Cd2SeTe [P3m1], -1.5% biaxial strain in the (11-20) plane by PBE+SOC (remark: doubtful: the gap is so narrow that the bands may be crossed or inverted) -> calculated band-gap energy 0.07 eV
ReAu2Cl6 [R-3] by rVV10 (remark: not the ground state; doubtful: the gap is so narrow that the bands may be inverted) -> m$_{e}$* 0.89 m₀
Mo by r2SCAN+rVV10 -> C44 110.7 GPa, isotropic Poisson ratio (VRH) 0.297, polycrystalline longitudinal sound velocity 6.675 km/s, speed of sound (shear waves, polycrystal) 3.584 km/s, θ$_{D}$ from the mean sound velocity 477.0 K; vs experimental value: C44 = 110 GPa (single crystal, 293 K, ultrasonic), Poisson's ratio = 0.293 (bcc, 298 K), longitudinal speed of sound = 6.29 km/s (293 K), transverse speed of sound = 3350 m/s, or 3.35 km/s (298 K), Debye temperature = 460 K (calorimetric, low-temperature specific heat)
NiTiO2Br2, sheet by PBEsol (remark: doubtful) -> CBM depth below vacuum 5.79 eV
ZrHfO4 [I-4m2] by MACE-MPA-0 (machine-learned potential) -> C44 19.99 GPa, isotropic Poisson ratio (VRH) 0.390, polycrystalline longitudinal sound velocity 5.772 km/s, speed of sound (shear waves, polycrystal) 2.453 km/s, θ$_{D}$ from the mean sound velocity 337.5 K
cubic lead antimonide (PbSb) [#225], fixed PbBi cell by PET-OMat-S (machine-learned potential) (remark: without LO-TO splitting) -> highest Γ-point phonon frequency 48 cm⁻¹
In6ScBN8 [P-42m] by PBEsol -> calculated band-gap energy 0.36 eV
rhombohedral ScZr$_{4}$Fe$_{5}$In$_{5}$ intermetallic [#160] by PBE -> enthalpy of formation 0.12 eV per atom
BiSbS3, sheet, +6% biaxial strain in its plane by SCAN -> CBM depth below vacuum 5.98 eV
HfSSe, 2D sheet, biaxially strained in plane by +2.4% by MACE-MPA-0 (machine-learned potential) -> frequency of the lowest Γ-point optical mode (negative values denote imaginary frequencies) 108.1 cm⁻¹
filled skutterudite LaFe$_{4}$P$_{12}$ by PET-OMat-S (machine-learned potential) -> enthalpy of formation -0.64 eV per atom
InGaP2 [Cm], at 0.5 GPa by r2SCAN -> m$_{e}$* 0.12 m₀; vs experimental value: InGaP2 (alloy, F-43m): electron mass = 0.092 m_e (film, optically detected cyclotron resonance)
B$_{2}$PN, 2D sheet, biaxially strained in plane by +3% by AM05 -> CBM depth below vacuum 3.39 eV
BN [F-43m], -2.4% biaxial strain in the (001) plane by GFN1-xTB (tight binding) -> calculated band-gap energy 9.90 eV; vs experimental value: unstrained BN (zinc blende, F-43m): band gap = 6.36 eV (8 K, luminescence excitation spectroscopy)
spinel Si$_{3}$N$_{4}$ by MS2 (remark: doubtful: it includes the strain energy of another functional's geometry) -> energy relative to the P63/m phase 107.5 meV/atom
tetragonal zirconium tungsten oxide (ZrWO$_{5}$) [#107] by PBE (remark: doubtful) -> hole eff. mass (directional harmonic avg.) 1.553 m₀
Hg3Al2S6 [R3] by SevenNet-l3i5 (machine-learned potential) -> Hill shear modulus 14.64 GPa, VRH Young's modulus 38.61 GPa, C11 54.53 GPa, C12 25.80 GPa, C13 24.17 GPa, C33 63.52 GPa
orthorhombic tin tungsten oxide (SnWO$_{5}$) [#31], P = 9 GPa by PBE -> average volume per atom 13.9 Å³/atom
trigonal Al$_{6}$P$_{5}$As [#156] by LDA -> hole eff. mass (directional harmonic avg.) 0.375 m₀
cubic magnesium telluride (MgTe) [#225] by PW91 -> average volume per atom 27.1 Å³/atom; vs experimental value: MgTe (P63mc): volume = 33.00 Å³/atom (diffraction)
rhombohedral InBPAs [#160] by r2SCAN (remark: without LO-TO splitting) -> highest Γ-point phonon frequency 718 cm⁻¹
SiP2O7 [P63/m] by PBE -> m$_{e}$* 0.54 m₀
GeSc2Se2Te2 [I-4m2] by HSE06 -> calculated band-gap energy 1.06 eV
CuAu-ordered AgInSe$_{2}$ [#115], (110) biaxial strain, ε$_{∥}$ = +3%, ε$_{⊥}$ = 0 by LDA -> energy difference ΔE with respect to the unstrained lattice 17.28 meV/atom, ⟨σ$_{∥}$⟩ (tension positive) 3.320 GPa
orthorhombic ordered W$_{0.5}$Mo$_{0.5}$ [#65], biaxially strained by -2% in the (100) plane by PBE -> average volume per atom 15.7 Å³/atom
MnVO3F2 [P21/m] by PBE+U -> maximum spin magnetic moment on a single atom 3.830 Bohr magnetons
orthorhombic ordered Sn$_{0.5}$Si$_{0.5}$O$_{2}$ [#46] by PBE -> average volume per atom 24.0 Å³/atom
cubic Cs3Sb [Fm-3m], +1.2% uniaxial strain along [110] by RPBE (remark: doubtful) -> hole eff. mass (directional harmonic avg.) 0.740 m₀
MoWP2I2 [P-6m2, no. 187], at 2 gigapascals by PBE+D3(BJ) -> N(E) within ~0.2 eV of E$_{F}$ 0.529 states/eV per atom
Ga3AlB2N6 [Cm], at 12 GPa by r2SCAN -> calculated minimum direct band gap 3.511 eV
orthorhombic lead hafnium titanium oxide (Pb$_{3}$HfTi$_{2}$O$_{9}$) [#65], P = 2 GPa by PBE -> calculated minimum direct band gap 2.093 eV
rhombohedral AlF$_{3}$ by r2SCAN -> average volume per atom 10.8 Å³/atom; vs experimental value: volume = 10.92 Å³/atom (diffraction)